Calculated properties

K2WO4 (space group #12) by r²SCAN+U => volume 18.3 Å³ per atom; vs measured: volume = 18.36 Å³/atom (diffraction)
CaTh4As5 (space group #71) by the Boltzmann equation for a metal (r²SCAN, scaled by Ziman's formula, with PBEsol's spin-orbit correction) => phonon-limited resistivity at 77 K by Ziman's formula in r2SCAN, with any correction for spin-orbit coupling 5.24 μΩ cm
Dy3GaO6 (space group #36), wavelength: 213, thickness: 1200, diameter: 40, bias: 3, gap: G0W0, bands: semilocal by AMSET (on r²SCAN's bands) => mobility of electrons in the photodiode 75.2 cm²/(V s), mobility of holes in the photodiode 7.2 cm²/(V s)
Sr4(CN2)N2 (space group Pnma) by DFT (r2SCAN) => calculated least direct gap 1.65 eV, calculated band gap with spin-orbit coupling 1.53 eV
HgP (space group #166), gap: own, wavelength: 589, thickness: 500 by DFT (r2SCAN) => calculated height of the onset of absorption above the band gap 0.52 eV, calculated Kane energy of the transition across the least direct gap 2.38 eV, refractive index at 589 nm 3.81, birefringence at 589 nm 0.335
Nb4SnC2 (space group Cmcm) by r²SCAN, for the best-conducting or the mean polarisation (remark: above a zero of ε1 at 1.40 eV that is too damped to count) => energy of the lowest plasmon for the best-conducting or the mean polarisation 19.85 eV
Ag2ZnSiTe3S (space group Cm) by hybrid DFT (HSE06) => volume 27.7 Å³ per atom
In2TeO6 (space group #150) by DD-r²SCANH with spin-orbit coupling => calculated band gap 4.23 eV
Ba5Nb4O15 (space group P-3m1) by DFT (r2SCAN) => bulk modulus 122 GPa
Na12Hg (space group #204) by DFT (r2SCAN) => magnetic moment 0.00 μB per atom
Ca2AsI (space group #166) by hybrid DFT (HSE06) => formation energy -1.55 eV per atom
NaMoN2 (space group Pbca) by DFT (r2SCAN) => formation energy -0.47 eV per atom